crystal & symmetry & system & theory & result & measured \\
\hline
MgIr2Sn2 & P-3m1 & -1.5% biaxial strain in the (11-20) plane & HISS+SOC & density of states within about 0.2 eV of the Fermi level 0.324 states/eV per atom; energy relative to the unstrained cell 8.046 meV/atom; mean in-plane stress, positive in tension -4.801 GPa & - \\
CaZrGe$_{2}$O$_{7}$ & C2, #5 & - & DFT (PBEsol) & static dielectric constant 16.6 & - \\
CsNaCdO2 & C2/m & - & hybrid DFT (HSE06) & theoretical band gap 2.50 eV & - \\
PbSi$_{2}$CGe$_{2}$ & P3m1, #156 & - & WC & density of states within about 0.2 eV of the Fermi level 0.057 states/eV per atom & - \\
AgSc4AlSe8 & P-42m & - & SevenNet-l3i5 (machine-learned potential) & shear modulus (Hill average) 6.66 GPa; Young's modulus (Hill average) 16.94 GPa; elastic constant C11 22.06 GPa; elastic constant C12 10.66 GPa; elastic constant C13 7.52 GPa; elastic constant C33 17.13 GPa & - \\
HfZr$_{2}$In$_{9}$ & Fmmm, #69 & - & hybrid DFT (HSE06) & theoretical band gap 0.00 eV & - \\
MgGa$_{2}$HfO$_{6}$ & R3, #146 & +2.4% uniaxial strain along [11-20] & DFT (PBEsol) & volume 10.6 Å³ per atom & - \\
Al$_{4}$CO$_{4}$ & Cmc2$_{1}$, #36 & +1% uniaxial strain along [010] & DFT (r2SCAN) & lattice constant a 5.725 Å; lattice constant b 8.624 Å; lattice constant c 9.068 Å; density 2.729 g/cm³; mean distance to the nearest neighbour 1.801 Å; shortest distance from C to its first shell of neighbours 1.897 Å & Al4CO4 (Cmc21): a = 5.76, b = 8.537, c = 9.121 Å (diffraction, on the paper's own axes) \\